DFT results

Calculations on SrBiO3 (P21/c) with r²SCAN yield a mean atomic volume of 15.5 A^3/atom. In the lab, it shows a volume of 15.38 Å³/atom (diffraction).
Calculations on N4ThY3 (Cmmm) with the Boltzmann equation for a metal (on r2SCAN's electron-phonon coupling, with PBEsol's spin-orbit correction) yield an electronic mean free path ℓ at T = 300 K from r²SCAN, with any spin–orbit coupling correction included of 11.9 nm, a resistivity due to phonon scattering at 300 K, calculated with the r2SCAN functional and any correction for spin-orbit interaction of 17.64 micro-ohm cm, an electrical resistivity of a square nanowire 8 nm wide at 300 K (r2SCAN, with any SOC correction) of 38.3 micro-ohm cm, an electron momentum relaxation time at 300 K (Drude model) of 14.0 fs, a resistivity anisotropy ρ_max/ρ_min (r2SCAN, with any spin-orbit correction) of 1.06 and a ρ_ph(300 K) along the best-conducting direction (r2SCAN, SOC-corrected where applicable) of 17.05 micro-ohm cm.